{"compound": "C6H3F5O3Se", "space_group": "P-1", "system": "at 1 GPa", "method": "HSE06+D3(BJ)", "volume [Å³/atom]": 10.9}
{"compound": "In2Al5P5Sb2", "space_group": "R3m, #160", "method": "r²SCAN", "volume [Å³/atom]": 24.4}
{"compound": "trigonal Se", "space_group": "P3121, #152", "system": "under uniaxial strain of +3% in the [11-20] direction", "method": "MACE-MPA-0+D3(BJ) (machine-learned potential)", "volume [Å³/atom]": 29.0, "experiment": "unstrained Se (P3221): volume = 27.10 Å³/atom (diffraction)"}
{"compound": "BaAgZn6", "space_group": "P4/mmm, #123", "method": "SOGGA11", "volume [Å³/atom]": 22.4}
{"compound": "Cu4ZnHgSn2Se6Te2", "space_group": "Cm", "system": "-3% uniaxial strain along [010]", "method": "GGA-PBEsol", "volume [Å³/atom]": 24.5}
{"compound": "GaInO3", "space_group": "R3m, #160", "method": "MACE-MPA-0 (machine-learned potential)", "remark": "doubtful: it relaxed to a cell whose proportions differ from the given one's by over 8%", "volume [Å³/atom]": 12.9, "experiment": "GaInO3 (P63/mmc): volume = 11.42 Å³/atom (diffraction)"}
{"compound": "SbGaSe2Te", "space_group": "R3m", "system": "at 8 GPa", "method": "rev-vdW-DF2", "volume [Å³/atom]": 22.8}
{"compound": "Sb3Ga3N5As", "space_group": "P3m1, #156", "system": "(0001) in-plane biaxial strain of +1%", "method": "rev-vdW-DF2", "volume [Å³/atom]": 17.8}
{"compound": "CaMnF6", "space_group": "P312", "method": "HSE", "volume [Å³/atom]": 13.9}
{"compound": "KLaSn2O6", "space_group": "P4/mmm, #123", "system": "under uniaxial strain of +2.4% in the [100] direction", "method": "GGA-PBEsol", "volume [Å³/atom]": 13.6}
{"compound": "NaGaSe2", "space_group": "Ibam, #72", "method": "HSE06+D3", "volume [Å³/atom]": 22.6}
{"compound": "Nb6MoPd", "space_group": "Cmmm, #65", "system": "at a pressure of 12 GPa", "method": "r²SCAN", "volume [Å³/atom]": 16.3}
{"compound": "Hg2MgSTe2", "space_group": "I-4m2, #119", "system": "(110) in-plane biaxial strain of -1%", "method": "r²SCAN", "volume [Å³/atom]": 31.4}
{"compound": "TiPdGe", "space_group": "P-6m2, #187", "method": "GGA-PBEsol", "volume [Å³/atom]": 15.1, "experiment": "TiPdGe (P-62m): volume = 15.52 Å³/atom (293 K, diffraction)"}
{"compound": "Ga2Al4P3Sb3", "space_group": "P-4m2, #115", "method": "GGA-PBEsol", "volume [Å³/atom]": 24.4}
{"compound": "Sc2FeAl4Ge2", "space_group": "I4/mmm, #139", "method": "GGA-PBEsol", "volume [Å³/atom]": 16.7}